Calculations on layered perovskite neodymium dititanate with revPBE+D3 yield a lattice constant a of 7.671 Å, a lattice constant b of 5.490 Å, a lattice constant c of 13.115 Å and a cell angle β of 98.51 degrees. Experiment gives it a = 7.67, b = 5.46, c = 12.99 Å (on the paper's own axes).
Calculations on millerite (nickel(II) sulfide) with r²SCAN0 yield a lattice constant a of 9.969 Å and a lattice constant c of 3.165 Å. Experiment gives NiS (R3m) a = 9.616, c = 3.152 Å (millerite, 298 K, X-ray diffraction).
Calculations on bytízite (Cu$_{3}$SbSe$_{3}$) with r²SCAN0 yield a lattice constant a of 8.026 Å, a lattice constant b of 10.608 Å and a lattice constant c of 6.894 Å. As measured, Cu3SbSe3 (Pnma) has a = 7.987, b = 10.614, c = 6.837 Å (diffraction, on the paper's own axes).
Calculations on orthorhombic Ba$_{2}$YGaTe$_{5}$ (Cmc2$_{1}$) with LAK yield a lattice constant a of 4.552 Å, a lattice constant b of 20.892 Å and a lattice constant c of 14.490 Å. Experimentally, it has a = 4.441, b = 20.035, c = 14.053 Å (153 K, diffraction, on the paper's own axes).
With HSE06+D3, we obtain for tetragonal yttrium orthovanadate (YVO$_{4}$) (I4$_{1}$/amd) a lattice constant a of 7.063 Å and a lattice constant c of 6.234 Å. In experiments on it, a = 7.123, c = 6.291 Å (zircon).
With PBE+D3, we obtain for Ba(IO3)2·H2O (C2/c) a lattice constant a of 13.282 Å, a lattice constant b of 8.031 Å, a lattice constant c of 9.002 Å and a cell angle β of 131.25 degrees. Experiment gives Ba(IO3)2·H2O (C2/c) b = 7.981 Å (single crystal, 295 K, single-crystal X-ray diffraction, on the paper's own axes).
Calculations on cubic europium titanate with r²SCANh yield a lattice constant a of 3.891 Å. In experiments on EuTiO3 (Pm-3m), a = 3.905 Å (cubic perovskite, 300 K, synchrotron powder x-ray diffraction).
Calculations on hexagonal vanadium diboride with PBE0 yield a lattice constant a of 2.975 Å and a lattice constant c of 2.976 Å. In the lab, it shows a = 2.998, c = 3.055 Å (C32 (AlB2 type)).
Calculations on KTP-type rubidium titanyl phosphate with AM05 yield a lattice constant a of 13.016 Å, a lattice constant b of 6.535 Å and a lattice constant c of 10.590 Å. In the lab, it shows a = 12.963, b = 6.503, c = 10.562 Å (293 K, diffraction, on the paper's own axes).
Calculations on beta-nickel monoaluminide with vdW-DF-cx yield a lattice constant a of 2.870 Å. In experiments on NiAl (Pm-3m), a = 2.88 Å.
Calculations on monoclinic Pb$_{5}$S$_{2}$I$_{6}$ (C2/m) with rev-vdW-DF2 yield a lattice constant a of 14.435 Å, a lattice constant b of 4.455 Å, a lattice constant c of 14.693 Å and a cell angle β of 98.00 degrees. In experiments on it, a = 14.338, b = 4.437, c = 14.552 Å (single crystal, single-crystal X-ray diffraction, on the paper's own axes).
Calculations on orthorhombic BaV$_{2}$O$_{6}$·H$_{2}$O (P2$_{1}$2$_{1}$2$_{1}$) with r²SCAN+D4 yield a lattice constant a of 7.366 Å, a lattice constant b of 8.985 Å and a lattice constant c of 9.652 Å.
Calculations on calcite-type iron borate with HSE06 yield a lattice constant a of 4.619 Å and a lattice constant c of 14.533 Å. In the lab, it shows a = 4.628, c = 14.488 Å (calcite type, 298 K, X-ray powder diffraction).
Calculations on green phase Er211 with r²SCAN+rVV10 yield a lattice constant a of 12.018 Å, a lattice constant b of 5.598 Å and a lattice constant c of 7.035 Å. Experimentally, it has a = 12.142, b = 5.646, c = 7.107 Å (diffraction, on the paper's own axes).
With PBE+D3, we obtain for monoclinic perovskite bismuth manganite (C2/c) a lattice constant a of 9.562 Å, a lattice constant b of 5.537 Å, a lattice constant c of 9.702 Å and a cell angle β of 108.78 degrees. When it is measured, a = 9.552, b = 5.627, c = 9.878 Å (single crystal, 300 K, single-crystal X-ray diffraction, on the paper's own axes).
With r²SCAN+U, we obtain for CoTa2O6 (P42/mnm) a lattice constant a of 4.749 Å and a lattice constant c of 9.162 Å. Measurements on CoTa2O6 (P42/mnm) find a = 4.734, c = 9.171 Å (300 K, powder X-ray diffraction).
Calculations on KSi2P3 (C2/c) with PBE0 yield a lattice constant a of 10.163 Å, a lattice constant b of 10.163 Å, a lattice constant c of 21.225 Å and a cell angle β of 96.88 degrees.
With PBE, we obtain for FeSi2 (Cmce) a lattice constant a of 9.873 Å, a lattice constant b of 7.770 Å and a lattice constant c of 7.817 Å. In experiments on FeSi2 (Cmce), a = 9.879, b = 7.799, c = 7.839 Å (on the paper's own axes).
Calculations on tetragonal Sm$_{2}$Ti$_{2}$O$_{5}$S$_{2}$ (I4/mmm) with r²SCAN+D4 yield a lattice constant a of 3.808 Å and a lattice constant c of 23.065 Å. Experiment gives it a = 3.819, c = 22.964 Å (diffraction).
Calculations on monoclinic KInS$_{2}$ (C2/c) with revPBE+D3 yield a lattice constant a of 10.959 Å, a lattice constant b of 10.961 Å, a lattice constant c of 14.929 Å and a cell angle β of 98.29 degrees.
With PBE0, we obtain for HfMo2 (Fd-3m) a lattice constant a of 7.531 Å. In experiments on HfMo2 (Fd-3m), a = 7.562 Å (MgCu2 type).
Calculations on C49 zirconium disilicide with vdW-DF3-opt2 yield a lattice constant a of 3.693 Å, a lattice constant b of 14.754 Å and a lattice constant c of 3.670 Å. In experiments on ZrSi2 (Cmcm), a = 3.697, b = 14.74, c = 3.666 Å (powder, Debye-Scherrer X-ray diffraction, on the paper's own axes).
With B3LYP, we obtain for monoclinic tetrahydroxydiboron (H$_{4}$B$_{2}$O$_{4}$) (P2$_{1}$/c) (remark: it relaxed far from the starting structure) a lattice constant a of 14.751 Å, a lattice constant b of 7.714 Å, a lattice constant c of 13.317 Å and a cell angle β of 148.63 degrees.
With B3LYP, we obtain for CsTi3Bi5 (P6/mmm) a lattice constant a of 5.830 Å and a lattice constant c of 10.401 Å.